Simulation summary

Crystal  Symmetry  System  lab value  Method  Remark  Result
NiB₄  R3̄m  -1% (0001) biaxial strain  -  HSE  -  volume per atom 7.1 Å³/atom
chalcopyrite LiInSe2  I-42d  -  LiInSe2 (Pna21): thermal conductivity 4.9 W/(m K) (295 K)  GGA-PBEsol  -  min. optical phonon freq. at Γ (imag. as negative) 57.69 cm-1; Tr(κ_L)/3 at 300 K 5.324 W m-1 K-1; lattice thermal conductivity perpendicular to the c axis at 300 K 4.806 W m-1 K-1; lattice thermal conductivity in the c direction at 300 K 6.361 W m-1 K-1; orientation-averaged phonon thermal conductivity at 300 K for isotopically pure material 5.424 W m-1 K-1
Cr₂Co  Fd3̄m  -1% (111) biaxial strain  -  r²SCAN  -  volume per atom 11.1 Å³/atom
KTlH₂F₄  I422  -  -  r²SCAN  -  calculated minimum vertical band gap 5.684 eV
CaZn₂In  P4/mmm  constrained to the CaAu₂In lattice  -  GGA-PBEsol  -  ρ_0λ within the basal plane 8.800 10⁻¹⁶ Ω m²; ρ_0λ along c 7.685 10⁻¹⁶ Ω m²
Sr₂IrCd  Cm  -  -  HSE  -  enthalpy of formation -0.15 eV atom⁻¹
SrCaN4  C2  +2% uniaxial strain along [010]  -  HSE03  without LO-TO splitting  highest phonon wavenumber at q = 0 (without LO–TO splitting) 1658 cm-1
In2AlN3  P-3m1  at 6 GPa  -  r²SCAN  -  lattice constant a 3.122 angstrom; lattice constant c 7.740 angstrom; volumetric mass density 7.592 g cm⁻³; average nearest-neighbour interatomic distance 2.184 angstrom; minimum first-shell coordination distance d_min of In 2.263 angstrom; distance from In to its farthest first-shell neighbor 2.291 angstrom
YNiSi  P4/nmm  -  -  revTPSS  -  density of states within about 0.2 eV of the Fermi energy 0.865 states/eV per atom
RbBrF₂  R3̄m  -  -  GGA-PBEsol  -  volume per atom 27.0 Å³/atom
Sc2InGa3N6  P-3m1  -  -  GAM  -  enthalpy of formation -0.13 eV atom⁻¹
CdZn₃Te₄  Amm2  -  -  r²SCAN  -  enthalpy of formation -0.55 eV atom⁻¹
MgSnS2  P3m1  -  -  HSE  -  calculated bandgap energy 2.16 eV
CaBiSbTiO₆  R3  -  -  GGA-PBEsol  -  enthalpy of formation -2.17 eV atom⁻¹
InBNP  P3m1  under an applied pressure of 2.5 GPa  -  PET-OMAD-S (machine-learned potential)  -  volume per atom 13.5 Å³/atom
B₃AlP₂Sb₂  P3m1  -  -  HISS  -  calculated bandgap energy 0.89 eV
PbSi₃Ge₄  R3m  -  -  BLYP  -  density of states within about 0.2 eV of the Fermi energy 0.133 states/eV per atom
NaLiBe₂P₂  P3̄m1  -  -  TASK  -  harmonic mean of the directional hole effective masses 0.429 m0
AgCuIn₂SeSTe₂  P1  -  -  optPBE-vdW  -  energy relative to the composition-weighted average of AgCuIn₂Se₂Te₂ and AgCuIn₂S₂Te₂ in their C2 forms -1.093 meV/atom
NbC  Pm3̄m  -  NbC (Fm-3m): volume 11.16 Å³/atom (diffraction)  LDA  -  volume per atom 13.4 Å³/atom
MAX-phase Ta₂GaC  -  +2.4% (0001) biaxial strain  -  MS-PBEl  -  volume per atom 14.5 Å³/atom
Ag₃AuS₂  R32  -  Ag3AuS2 (uytenbogaardtite, R-3c): density 8.3 g/cm³  r²SCAN  -  lattice constant a 7.599 angstrom; lattice constant c 8.552 angstrom; volumetric mass density 6.810 g cm⁻³; average nearest-neighbour interatomic distance 2.351 angstrom
In₂S₂Se  Imm2  -  -  BEEF-vdW  -  enthalpy of formation -0.57 eV atom⁻¹
Rb2KInBr4  P2/m  -  -  GGA-PBEsol  doubtful  harmonic mean of the directional hole effective masses 1.702 m0
GaAl₃N₄  R3̄m  +0.75% [11̄00] uniaxial strain  -  r²SCAN  -  lattice constant c 28.30 angstrom; volumetric mass density 5.014 g cm⁻³; average nearest-neighbour interatomic distance 2.031 angstrom; minimum first-shell coordination distance d_min of Al 2.020 angstrom; distance from Al to its farthest first-shell neighbor 2.048 angstrom; mean strain normal to the load axis -0.125 %
Mg2NiO3  Immm  -  -  GGA-PBEsol  -  volume per atom 9.1 Å³/atom
CsCuCdS2  Cmme  -  -  GGA-PBEsol  -  enthalpy of formation -0.72 eV atom⁻¹
YPtGe₃  I4mm  -  -  PET-OMat-S (machine-learned potential)  -  enthalpy of formation -0.58 eV atom⁻¹
LaInAl₃  I4mm  -  -  HSE  -  K_0 68 GPa
Ba2ZrTiO6  Fm-3m  +1.5% uniaxial strain along [111], other dimensions held  -  r²SCAN  -  strain-induced change in total energy 2.963 meV/atom; uniaxial stress (tension positive) 4.546 GPa
Co₄Sb₃AsS₄  P1  -  -  GGA-PBEsol  doubtful  m_e* 2.59 m0
B₃PAsSb  Cm  -  -  optPBE-vdW  -  harmonic mean of the directional hole effective masses 0.256 m0